Calculated properties

## ordered Si0.875Ge0.125 [P-43m]
PET-OMat-S (machine-learned potential) results
energy of formation: 0.0 eV/atom

## Ga3Al2BP6 [P3m1]
BEEF-vdW results
elastic constant C13: 39.86 GPa
elastic constant C33: 191.5 GPa
elastic constant C44: 48.60 GPa
Poisson's ratio (Hill average): 0.243
Vickers hardness (empirical estimate): 7.961 GPa
longitudinal speed of sound in a polycrystal: 6.891 km/s

## Hf2TiTe6 [P-3m1], -2% biaxial strain in the (0001) plane
r2SCAN+D3(BJ)-ATM results
volume: 29 Å³/atom

## SrCu2Al [C2/m]
HSE06 hybrid DFT results
calculated band gap: 0.0 eV

## ZrWAlC [P-3m1]
DFT (PBEsol) results
energy of formation: -0.4 eV/atom

## PdMgSn [F-43m]
PET-OMAD-S (machine-learned potential) results
remark: without LO-TO splitting
top optical phonon: 227 cm-1

## LuO2 [P-1]
HSE06 hybrid DFT results
calculated band gap: 0.0 eV

## ordered HgS0.25Se0.5Te0.25 [R3m]
HISS+SOC results
volume: 29 Å³/atom

## BaCrF6 [R-3m], at 12 GPa
DFT (PBEsol) results
lowest optical phonon at the zone centre (negative if imaginary): -92.33 cm⁻¹

## yttrium pyrogermanate (Y2Ge2O7) [P21/m]
MACE-MPA-0 (machine-learned potential) results
volume: 14 Å³/atom
experiment: Y2Ge2O7 (P43212): volume = 13.01 Å³/atom (295 K, diffraction)

## Y5Mg [P-6m2]
r2SCAN meta-GGA results
density of states within about 0.2 eV of the Fermi level: 1.743 states/eV per atom
Drude plasma energy (mean over directions): 2.446 eV
Drude plasma energy (in the basal plane): 2.557 eV
Drude plasma energy (along c): 2.208 eV
resistivity times mean free path, ρλ (mean over directions): 17.71 10⁻¹⁶ Ω m²
resistivity times mean free path, ρλ (in the basal plane): 16.30 10⁻¹⁶ Ω m²

## MgYNS [P4/mmm]
TASK results
calculated smallest direct gap: 1.877 eV

## ordered MoS0.5Se1.5 [C2/m]
MACE-MPA-0+D3(BJ) (machine-learned potential) results
volume: 20 Å³/atom

## KAgH2 [C2/m]
HSE06 hybrid DFT results
energy of formation: -0.1 eV/atom

## LiPd2Si [Fm-3m]
r2SCAN meta-GGA results
density of states within about 0.2 eV of the Fermi level: 0.396 states/eV per atom
mean Fermi velocity: 8.135 10⁵ m/s

## Cu2HgSiSeTe3 [Cm]
DFT (PBEsol) results
density of states within about 0.2 eV of the Fermi level: 0.033 states/eV per atom
shear modulus (Hill average): 23.34 GPa
Young's modulus (Hill average): 61.85 GPa
Poisson's ratio (Hill average): 0.325
longitudinal speed of sound in a polycrystal: 3.708 km/s
transverse speed of sound in a polycrystal: 1.889 km/s

## CsMg4Bi3 [P4/mmm]
DFT-LDA results
calculated band gap: 0.5 eV

## Ru2Ir3Ag [P4/mmm]
MS2 results
remark: doubtful: it includes the strain energy of another functional's geometry
energy of formation: 0.1 eV/atom

## Na2AgTlBr3Cl3 [P1]
r2SCAN meta-GGA results
density: 4.265 g/cm³
mean distance to the nearest neighbour: 2.695 Å
lattice constant a: 6.989 Å
lattice constant b: 7.101 Å
lattice constant c: 7.465 Å
mean distance from Cl to its 4 nearest neighbours: 2.801 Å

## Ta3NbW2Zn2 [I4mm]
optB88-vdW results
density of states within about 0.4 eV of the Fermi level: 0.515 states/eV per atom

## YHf2Rh3 [P4/mmm]
DFT-LDA results
density of states within about 0.2 eV of the Fermi level: 0.779 states/eV per atom

## β-Sn [I41/amd], +1.2% biaxial strain in the (100) plane
r2SCAN meta-GGA results
phonon-limited resistivity at 300 K: 12 μΩ cm
experiment: unstrained Sn (white, I41/amd): resistivity = 11 μΩ cm (298 K)

## indium arsenate (InAsO4) [C2221]
DFT (PBEsol) results
remark: doubtful: it relaxed to a cell whose proportions differ from the given one's by over 8%
mean electronic relative permittivity: 3.393
long-wavelength refractive index (mean over directions): 1.842

## Pt2AuAg3 [P4/mmm], at 3 GPa
r2SCAN meta-GGA results
density of states within about 0.2 eV of the Fermi level: 0.378 states/eV per atom